DFT results

Calculations on cubic strontium ferrate(IV) with DFT-HSE06 yield a volume of 11.3 Å³ per atom.

With AM05, we obtain for WNi3Zn2 in P4/mmm a volume of 11.9 Å³ per atom.

Calculations on face-centered cubic palladium (uniaxial strain ε = +1.6% along [111]) with GFN1-xTB (tight binding) yield a volume of 15.8 Å³ per atom. When unstrained Pd (Fm-3m) is measured, the volume is 14.71 Å³/atom (diffraction).

With DFT-r2SCAN, we obtain for Mg$_{2}$Se$_{4}$TeZn$_{3}$ in R3m (uniaxial strain ε = -3.6% along [1$\bar{1}$00]) a volume of 25.0 Å³ per atom.

With EAM (force field), we obtain for CoNiPt$_{4}$ in P4/mmm (uniaxial strain ε = +0.75% along [100]) a volume of 13.5 Å³ per atom.

Calculations on Mg2SbAsO6 in Cmcm with DFT-r2SCAN yield a volume of 13.0 Å³ per atom.

With PET-OMAD-S (machine-learned potential), we obtain for Al$_{4}$As$_{3}$Bi$_{2}$In in Imm2 a volume of 27.3 Å³ per atom.

Calculations on AlNb in P6$_{3}$/mmc with vdW-DF2 yield a volume of 18.2 Å³ per atom.

With MACE-MPA-0 (machine-learned potential), we obtain for YGe3 in Cmcm a volume of 21.1 Å³ per atom.

With DFT-r2SCAN, we obtain for BaK$_{2}$O$_{4}$Pt in I$\bar{4}$m2 a volume of 17.3 Å³ per atom.

With MACE-MPA-0 (machine-learned potential), we obtain for Ge$_{2}$H$_{3}$KO$_{5}$ in P1 a volume of 15.1 Å³ per atom.

Calculations on Ge$_{4}$Mg$_{2}$SSe$_{3}$Te$_{2}$ in Cm with PET-OMAD-S (machine-learned potential) yield a volume of 22.7 Å³ per atom.

Calculations on AgPdIn2Bi2 in F222 with DFT-PBEsol yield a volume of 22.9 Å³ per atom.

With PET-OMAD-S (machine-learned potential), we obtain for CuHfLaS$_{4}$ in Imma a volume of 22.0 Å³ per atom.

With DFT-PBEsol, we obtain for Cl$_{2}$I$_{4}$SnZr in P$\bar{1}$ a volume of 35.8 Å³ per atom.

Calculations on NbTa$_{4}$W in Amm2 with DFT-r2SCAN yield a volume of 17.6 Å³ per atom.

With r²SCAN+D4, we obtain for trigonal elemental selenium (-1.5% (10$\bar{1}$0) biaxial strain) a volume of 27.4 Å³ per atom. In experiments on unstrained Se (P3121), the volume is 26.10 Å³/atom (diffraction).

Calculations on HgZrPd in P4/nmm with DFT-PBEsol yield a volume of 19.0 Å³ per atom.

Calculations on Cl$_{2}$HIRb$_{4}$ in Cmmm with DFT-PBEsol yield a volume of 35.9 Å³ per atom.

With mBEEF, we obtain for CCrFe$_{2}$Sn in P4/mmm (uniaxial strain ε = +3% along [001]) a volume of 12.5 Å³ per atom.

With DFT-r2SCAN, we obtain for Be$_{2}$CdSe$_{2}$Te$_{2}$Zn in Pmm2 a volume of 24.0 Å³ per atom.

With DFT-HSE06, we obtain for Ba$_{2}$GaPd$_{3}$ in Pmm2 a volume of 26.7 Å³ per atom.

Calculations on orthorhombic lanthanum indium oxide (uniaxial strain ε = -1.5% along [100]) with PET-MAD-S 1.6 (machine-learned potential) yield a volume of 14.0 Å³ per atom. Experimentally, unstrained LaInO3 (Pnma) has a volume of 13.97 Å³/atom (295 K, diffraction).

With bond-order (force field), we obtain for zinc-blende cadmium(II) telluride (-1% (110) biaxial strain) a volume of 33.7 Å³ per atom. As measured, unstrained CdTe (F-43m) has a volume of 34.01 Å³/atom (diffraction).

Calculations on Sr4Mg2Sb3As in Cm with WC yield a volume of 32.1 Å³ per atom.

Calculations on indium thiobromide in Pmn2$_{1}$ with DFT (LDA) yield a volume of 27.1 Å³ per atom.

With DFT-HSE06, we obtain for AsBa$_{3}$H$_{3}$Mg$_{3}$N$_{2}$ in R3 a volume of 18.9 Å³ per atom.

With DFT-PBEsol, we obtain for AsIn$_{6}$NP$_{4}$ in P3m1 a volume of 24.1 Å³ per atom.

With DFT-HSE06, we obtain for A15 Nb$_{3}$Pt in Pm$\bar{3}$n a volume of 17.1 Å³ per atom. When it is measured, the volume is 17.16 Å³/atom (diffraction).

Calculations on CaGa$_{2}$PbPd in I4mm with DFT (LDA) yield a volume of 20.8 Å³ per atom.

With PET-OMat-S (machine-learned potential), we obtain for CaMgPb in P4/nmm (under an applied pressure of 2 GPa) a volume of 27.4 Å³ per atom.

Calculations on GePt$_{2}$SnZr$_{2}$ in R3m with PET-MAD-S 1.6 (machine-learned potential) yield a volume of 20.6 Å³ per atom.